First-principles data

Formula	Space group	Method	Volume [Å³ per atom]	measured
pyrite-type manganese diselenide	Pa-3	HSEsol	21.5	volume 22.02 Å³/atom (diffraction)